r2SCAN predicts that the lanthanum silicide La2Si3 [No. 63] has a volume of 23 Å^3/atom.
r2SCAN predicts that SrMgGe2O6 [No. 15] has a volume of 15 Å^3/atom.
r2SCAN gives SrBiO2F [No. 11] a volume of 19 Å^3/atom.
r2SCAN gives Sc3Pd intermetallic [No. 71] a volume of 21 Å^3/atom.
r2SCAN predicts that K2HgCl2F2 [Pbam] has a volume of 23 Å^3/atom.
r2SCAN gives the scandium iron germanide Sc6FeGe2 [No. 189] a volume of 20 Å^3/atom.
r2SCAN+rVV10 predicts that KNa4GeAs3 [No. 62] has a volume of 26 Å^3/atom. In the lab, it shows a volume of 26.69 Å³/atom (diffraction).
r2SCAN gives La2Pt3AlSi4 [P-4m2] a volume of 18 Å^3/atom.
r2SCAN predicts that the lithium cerium plutonium sulfide LiCe2PuS5 [No. 36] has a volume of 22 Å^3/atom.
r2SCAN gives the titanium tin carbide Ti5Sn2C3 [No. 166] a volume of 14 Å^3/atom.
r2SCAN gives the zirconium vanadium tin silicide Zr2V2SnSi [No. 99] a volume of 18 Å^3/atom.
r2SCAN predicts that Sc4GeC2 [Cmcm] has a volume of 16 Å^3/atom.
r2SCAN predicts that Sr3UO2(TeO3)4 [No. 15] has a volume of 18 Å^3/atom. Measurements on it find a volume of 17.24 Å³/atom (193 K, diffraction).
r2SCAN gives CaCu5-type GdFe5 a volume of 15 Å^3/atom. In experiments on it, the volume is 14.36 Å³/atom (diffraction).
r2SCAN gives TiNbPd [P-3m1] a volume of 16 Å^3/atom.
r2SCAN gives Zr6Co23 intermetallic [No. 225] a volume of 13 Å^3/atom. In experiments on it, the volume is 13.17 Å³/atom (diffraction).
r2SCAN gives Pt2Cu3Au intermetallic [No. 123] a volume of 14 Å^3/atom.
r2SCAN predicts that Sr2Ca3Au4 intermetallic [No. 14] has a volume of 28 Å^3/atom.
r2SCAN predicts that Y2NiRu3 [R-3m] has a volume of 17 Å^3/atom.
r2SCAN+rVV10 predicts that NaCeCuCl6 [C2/c] has a volume of 25 Å^3/atom.
r2SCAN predicts that the lanthanum indium sulfide La4In2S [No. 12] has a volume of 32 Å^3/atom.
r2SCAN gives Cr5Ga intermetallic [No. 65] a volume of 13 Å^3/atom.
r2SCAN+U predicts that the lithium silver molybdenum chloride LiAgMoCl6 [No. 163] has a volume of 23 Å^3/atom.
r2SCAN predicts that Y3Pt4Ge13 [Cc] has a volume of 19 Å^3/atom.
r2SCAN predicts that MgHf2S4 [C2/m] has a volume of 20 Å^3/atom.
r2SCAN+rVV10 predicts that C17H13F4NOS [No. 2] has a volume of 10 Å^3/atom.
r2SCAN+rVV10 gives the yttrium tin telluride Y4SnTe3 [No. 139] a volume of 29 Å^3/atom.
r2SCAN predicts that the niobium manganese arsenide NbMnAs2 [No. 62] has a volume of 17 Å^3/atom.
r2SCAN+rVV10 gives the thallium cerium iron selenide Tl3Ce3FeSe8 [No. 166] a volume of 31 Å^3/atom.
r2SCAN+rVV10 predicts that the lanthanum yttrium copper telluride La2YCuTe5 [No. 36] has a volume of 30 Å^3/atom.
r2SCAN gives the calcium nickel gallium boride Ca3Ni6GaB2 [No. 166] a volume of 14 Å^3/atom.
r2SCAN gives Zn2GeSiN4 [No. 121] a volume of 11 Å^3/atom.